Simulation summary

DFT (PBE) predicts that AuIn$_2$Sn$_2$ (space group C2/m) has an a of 11.97 Å, a b lattice parameter of 3.367 Å, a length of lattice vector c of 8.615 Å, a mass per unit volume of 8.588 g/cc, a mean NN distance of 3.003 Å and a ∠(a, c) of the conventional cell of 132.3 degrees.

DFT (PBEsol) gives silver-site platinum (site 2 of 2) in Ag$_3$In (space group Cmmm) (doped at 1 in 24, biaxially strained by +0.5% in the (110) plane) an a of 5.787 Å, a b lattice parameter of 5.881 Å, a length of lattice vector c of 4.159 Å, a mean dopant-site bond length (CN = 12) of 2.903 Å and a volume change per atom of -0.619 %.

DFT (PBE) gives B20-type MnGe an a of 4.759 Å, a mass per unit volume of 7.864 g/cc, a mean NN distance of 2.421 Å and a smallest interatomic separation of 2.421 Å. As measured, MnGe (P213) has a = 4.797 Å (cubic B20 (FeSi type), single crystal X-ray diffraction).

DFT (PBEsol) predicts that gallium-site tin in Ga$_3$AlN$_4$ (space group P-43m) (Sn doping level: 16.7%) has an a of 4.548 Å, a mean dopant-site bond length (CN = 4) of 2.083 Å and a volume change per atom of 5.607 %.

DFT (PBE) gives LaFe2Si2 (space group I4/mmm) an a of 4.061 Å, a length of lattice vector c of 9.952 Å, a mass per unit volume of 6.207 g/cc, a mean NN distance of 2.474 Å and a smallest interatomic separation of 2.291 Å. Measurements on it find a = 4.042, c = 10.14 Å (X-ray diffraction).

DFT (PBEsol) gives TiNbSi$_4$ (space group F222) an a of 4.778 Å, a b lattice parameter of 8.246 Å and a length of lattice vector c of 8.584 Å.

DFT (r2SCAN) predicts that chalcopyrite CdGeAs$_2$ (space group I-42d) has an a of 5.981 Å, a length of lattice vector c of 11.30 Å, a mass per unit volume of 5.504 g/cc, a mean NN distance of 2.496 Å and a smallest interatomic separation of 2.446 Å. When CdGeAs2 (I-42d) is measured, a = 5.943, c = 11.217 Å (tetragonal) and the density is 5.6 g/cm³ (chalcopyrite, pycnometric).

DFT (PBE) predicts that aluminum-site zinc in CoAl (space group P4/mmm) (doped at 1 in 16, biaxially strained by -0.5% in the (001) plane) has an a of 2.837 Å, a length of lattice vector c of 2.865 Å, a mean dopant-site bond length (CN = 8) of 2.483 Å and a volume change per atom of 0.019 %.

DFT (PBE) predicts that oxygen-site chlorine (site 4 of 4) in GeSi$_3$O$_8$ (space group Pmmm) (Cl doping level: 4.17%) has an a of 2.791 Å, a b lattice parameter of 6.293 Å, a length of lattice vector c of 6.147 Å, a mean dopant-site bond length (CN = 3) of 2.150 Å and a volume change per atom of 6.303 %.

DFT (PBE) predicts that iodine-site sulfur in rocksalt TlI (1 of 16 replaced) has an a of 7.023 Å, a mean dopant-site bond length (CN = 6) of 3.075 Å and a volume change per atom of -3.865 %.

DFT (r2SCAN) gives antimony-site tellurium (site 3 of 6) in Ga$_2$AlSb$_3$ (space group Cm) (Te doping level: 8.33%) an a of 22.61 Å, a b lattice parameter of 4.370 Å, a length of lattice vector c of 7.605 Å, a mean dopant-site bond length (CN = 4) of 2.774 Å and a volume change per atom of 1.557 %.

DFT (r2SCAN) predicts that sulfur-site iodine in Hg$_4$STe$_3$ (space group I-42m) (1 of 4 replaced) has an a of 6.504 Å, a length of lattice vector c of 12.96 Å, a mean dopant-site bond length (CN = 4) of 3.167 Å and a volume change per atom of 3.769 %.

DFT (r2SCAN) gives cubic double perovskite Ba$_2$ZnWO$_6$ an a of 8.138 Å. In experiments on it, a = 8.118 Å (diffraction).

DFT (PBE) predicts that GaAlSb$_2$ (space group R3m) has an a of 4.402 Å, a length of lattice vector c of 21.55 Å, a mass per unit volume of 4.687 g/cc, a mean NN distance of 2.694 Å and a smallest interatomic separation of 2.693 Å.

DFT (PBE) gives tetragonal SiS2 (space group I-42d) an a of 5.638 Å and a length of lattice vector c of 8.716 Å. Experiment gives it a = 5.42, c = 8.718 Å (diffraction).

DFT (PBEsol) predicts that orthorhombic NiGe (space group Pnma) has an a of 5.317 Å, a b lattice parameter of 3.439 Å, a length of lattice vector c of 5.735 Å, a mass per unit volume of 8.319 g/cc, a mean NN distance of 2.322 Å and a smallest interatomic separation of 2.322 Å. Measurements on it find a = 5.381, b = 3.428, c = 5.811 Å (diffraction, on the paper's own axes).

DFT (PBEsol) predicts that Ga$_2$AlAs$_3$ (space group P1) has an a of 4.027 Å, a b lattice parameter of 6.962 Å and a length of lattice vector c of 10.63 Å.

DFT (r2SCAN) gives Ta$_5$Ge$_3$ (space group I4/mcm) an a of 6.630 Å and a length of lattice vector c of 12.03 Å. In the lab, it shows a = 6.6, c = 12.01 Å (α, tetragonal).

rev-vdW-DF2 predicts that SnMgO$_2$ (space group Aem2) has an a of 10.41 Å, a b lattice parameter of 4.526 Å, a length of lattice vector c of 4.533 Å, a mass per unit volume of 5.445 g/cc, a mean NN distance of 2.063 Å and an average layer spacing d$_{avg}$ of 10.41 Å.

DFT (r2SCAN) gives In$_3$NP$_2$ (space group Pm) an a of 6.854 Å, a b lattice parameter of 3.959 Å, a length of lattice vector c of 9.676 Å, a mass per unit volume of 5.318 g/cc, a mean NN distance of 2.328 Å and a ∠(a, c) of the conventional cell of 90.79 degrees.

DFT (PBEsol) predicts that K$_4$CuAlF$_8$ (space group C2/m) has an a of 14.01 Å, a b lattice parameter of 3.803 Å, a length of lattice vector c of 8.551 Å and a ∠(a, c) of the conventional cell of 108.2 degrees.

DFT (PBEsol) gives MnV2O6 (space group C2/m) an a of 9.813 Å, a b lattice parameter of 3.431 Å and a length of lattice vector c of 6.951 Å. In the lab, it shows a = 9.301, b = 3.532, c = 6.752 Å (powder XRD, on the paper's own axes).

PBE+D3(BJ) gives Sb$_2$S$_3$ (space group R-3m) (ε$_{biaxial}$ = -0.5%, strain plane (0001)) an a of 3.859 Å and a length of lattice vector c of 27.32 Å.

DFT (PBEsol) predicts that BP (space group Imm2) (ε$_{biaxial}$ = -1.2%, strain plane (110)) has an a of 3.159 Å, a b lattice parameter of 3.209 Å and a length of lattice vector c of 4.467 Å.

DFT (r2SCAN) gives Zn substituting for Pd (12-fold site) in Pd5CdAs (space group P4/mmm) (20% Zn) an a of 4.056 Å, a length of lattice vector c of 6.877 Å, a mean dopant-site bond length (CN = 12) of 2.826 Å and a volume change per atom of -0.290 %.

DFT (PBE) predicts that tetragonal perovskite BaTiO$_3$ (ε$_{biaxial}$ = -2.4%, strain plane (001)) has an a of 3.900 Å and a length of lattice vector c of 4.424 Å. Experiment gives unstrained BaTiO3 (perovskite, P4mm) a = 3.992 Å.

DFT (PBE) gives CaSeO$_3$ (space group Pnma) an a of 6.515 Å, a b lattice parameter of 8.488 Å, a length of lattice vector c of 5.412 Å, a mass per unit volume of 3.707 g/cc, a mean NN distance of 1.861 Å and a smallest interatomic separation of 1.731 Å.

DFT (PBE) gives Mg6ZnO7 (space group R-3m) an a of 3.014 Å and a length of lattice vector c of 51.63 Å.

DFT (r2SCAN) gives nitrogen-site fluorine (next to 6 Zr) in Hf$_3$Zr$_4$N$_7$ (space group P-1) (1 of 14 replaced) an a of 3.228 Å, a b lattice parameter of 7.231 Å, a length of lattice vector c of 7.957 Å, a mean dopant-site bond length (CN = 6) of 2.447 Å and a volume change per atom of 1.048 %.

r2SCAN+D3(BJ) gives sulfur-site bromine (site 1 of 4) in Mo$_3$S$_4$SeTe (space group Cm) (1 of 20 replaced) an a of 13.14 Å, a b lattice parameter of 3.258 Å, a length of lattice vector c of 9.958 Å, a mean dopant-site bond length (CN = 3) of 2.591 Å and a volume change per atom of 1.097 %.

DFT (PBEsol) predicts that MnO (space group R-3m) has an a of 3.146 Å and a length of lattice vector c of 7.284 Å. As measured, it has a = 4.45 Å (NaCl type, rhombohedrally distorted).

DFT (PBEsol) predicts that AlBN$_2$ (space group Pmc2$_1$) has an a of 2.818 Å, a b lattice parameter of 5.023 Å, a length of lattice vector c of 4.559 Å, a mass per unit volume of 3.386 g/cc, a mean NN distance of 1.657 Å and a smallest interatomic separation of 1.553 Å.